Computed values

[rSCAN] Al1 Cs1 H4 [I-4m2, no. 119]: calculated minimum direct energy gap = 4.981 eV
[SevenNet-l3i5 (machine-learned potential)] Ru4RhCo3 [Pmm2], -1% biaxial strain in the (001) plane: volume = 12.9 A^3/atom
[vdW-DF-cx] Al1 Ga7 P8 [P-6m2, no. 187]: calculated minimum direct energy gap = 0.200 eV
[PBE] Bi1 Cu6 Ga1 [P-6m2, no. 187], +1% biaxial strain in the (0001) plane: a = 5.731 Å, cell length c = 4.161 Å, calculated density = 9.261 g cm⁻³, average nearest-neighbor distance = 2.591 Å, min. Bi–1NN distance = 2.798 Å, longest Bi bond length in the first coordination shell = 2.866 Å
[r²SCAN] Hf1 O6 Pb1 Sr2 [Fm-3m, no. 225]: volume = 14.5 A^3/atom
[SevenNet-0 (machine-learned potential)] Nd2ZnO4 [I4/mmm]: volume = 14.2 A^3/atom
[PBE] CuPt-ordered GaAlAs2 [R3m], -0.75% uniaxial strain along [0001]: volume = 23.7 A^3/atom
[PBEsol] Bi1 Sb1 [P63/mmc, no. 194]: calculated density = 8.719 g cm⁻³, average nearest-neighbor distance = 3.163 Å, a = 4.338 Å, cell length c = 7.729 Å, smallest separation between any bismuth atom and another atom = 3.163 Å [experiment: Bi1 Sb1 (R-3m): density = 8.392 g/cm³ (284.15 K, specific gravity of Bi-Sb alloy)]
[PBEsol] Ge2Sc2SeTe4 [Cm]: formation energy per atom = -0.72 eV/atom
[PBEsol] Ga1 In1 Pt1 [F-43m, no. 216]: lowest zone-center optical phonon frequency (negative if imaginary) = 135.0 cm-1
[PBE] double perovskite Ba2LaIrO6 [R-3, no. 148], -1.2% biaxial strain in the (0001) plane: a = 6.061 Å, cell length c = 15.08 Å, calculated density = 7.290 g cm⁻³, average nearest-neighbor distance = 2.186 Å, min. O–1NN distance = 1.982 Å, longest O bond length in the first coordination shell = 1.982 Å
[LDA] Ge1 Pb1 [F-43m, no. 216]: electronic DOS in a window of about ±0.2 eV centered on the Fermi energy = 0.157 states/eV per atom, average Fermi velocity = 8.407 10⁵ m/s
[PET-MAD-S 1.6 (machine-learned potential)] M'-type YTaO4, +2% biaxial strain in the (100) plane: E_strain = 7.795 meV per atom, mean in-plane normal stress in the tension-positive convention = 4.956 GPa
[PBEsol] Cd4 O8 Si1 Sn1 [C2/m, no. 12]: formation energy per atom = -1.53 eV/atom
[vdW-DF-cx] N8 Sn1 Zr5 [F-43m, no. 216] (remark: doubtful): directionally averaged hole effective mass (harmonic mean) = 0.642 m0
[LDA] Al1 Cu2 In1 O4 [P-3m1, no. 164] (remark: doubtful): directionally averaged hole effective mass (harmonic mean) = 1.111 m0
[MACE-MPA-0 (machine-learned potential)] Mo1 N2 Ti3 [Imm2, no. 44], -3% biaxial strain in the (100) plane, other dimensions held: E_strain = 30.13 meV per atom, mean in-plane normal stress in the tension-positive convention = -14.18 GPa
[r²SCAN+D3(BJ)] Ge2 H2 O3 [R-3, no. 148], +2.25% shear strain between [11-20] and [1-100]: average nearest-neighbor distance = 1.611 Å, min. Ge–1NN distance = 1.492 Å, longest Ge bond length in the first coordination shell = 1.509 Å
[PBEsol] InGa2NSb2 [I-4m2] (remark: doubtful): electronic DOS in a window of about ±0.2 eV centered on the Fermi energy = 0.294 states/eV per atom
[PBEsol] Ga2 N5 Sc3 [R-3m, no. 166]: calculated density = 5.457 g cm⁻³, average nearest-neighbor distance = 2.177 Å, a = 3.120 Å, cell length c = 37.28 Å, mean Ga-site bond distance (CN = 6) = 2.155 Å
[PBE] Ag1 Bi1 O12 Ta4 [P-1, no. 2]: me* = 3.94 m0
[PET-MAD-S 1.6 (machine-learned potential)] Li2AgAl [Fm-3m]: volume = 15.3 A^3/atom [experiment: Li2AgAl (F-43m): volume = 16.00 Å³/atom (diffraction)]
[SevenNet-l3i5 (machine-learned potential)] C4 Mo1 Si2 W1 [P3m1, no. 156], P3m1 order with 30% unlike pairs: volume = 11.6 A^3/atom
[rev-vdW-DF2] MoAg [Pmma]: electronic DOS in a window of about ±0.2 eV centered on the Fermi energy = 0.831 states/eV per atom, average Fermi velocity = 3.867 10⁵ m/s
[PBE] Bi1 Na2 O4 Sb1 [C2, no. 5], C2 order with 100% unlike pairs: a = 7.515 Å, lattice constant b = 7.505 Å, cell length c = 5.827 Å, calculated density = 5.674 g cm⁻³, average nearest-neighbor distance = 2.144 Å
[PBEsol] Cd2 S6 Se1 Te1 Zn6 [Pm, no. 6], +2% biaxial strain in the (100) plane: a = 6.734 Å, lattice constant b = 4.033 Å, cell length c = 13.49 Å, calculated density = 4.682 g cm⁻³, average nearest-neighbor distance = 2.390 Å, min. Te–1NN distance = 2.563 Å
[PBE] Ni3 Pb1 S2 Sn1 [R-3m, no. 166], +2.4% biaxial strain in the (0001) plane, other dimensions held: electronic DOS in a window of about ±0.2 eV centered on the Fermi energy = 0.499 states/eV per atom, E_strain = 7.713 meV per atom, mean in-plane normal stress in the tension-positive convention = 3.060 GPa
[PBE] Fe4 Ni2 Pt1 [R-3m, no. 166], on the lattice of Fe4CoNi2: average nearest-neighbor distance = 2.358 Å, mean Pt-site bond distance (CN = 8) = 2.518 Å
[PBE] Sb [Pm-3m], at 1.5 GPa: volume = 29.3 A^3/atom [experiment: Sb (Pm-3m) at ambient pressure: volume = 31.55 Å³/atom (diffraction)]
[PET-OMat-S (machine-learned potential)] C1 Cd2 Mn6 N1 [P4/mmm, no. 123]: VRH shear modulus G = 32.66 GPa, VRH Young's modulus = 87.38 GPa, C11 = 119.7 GPa, C12 = 75.17 GPa, C13 = 76.68 GPa, C33 = 110.8 GPa
[PBE0@PBE] Mo1 O3, sheet, +0.75% biaxial strain in its plane: IP = 10.02 eV
[PBE] Nb1 O5 Ta1 [Pmc21, no. 26], +3% biaxial strain in the (010) plane, other dimensions held: E_strain = 4.207 meV per atom, mean in-plane normal stress in the tension-positive convention = 1.353 GPa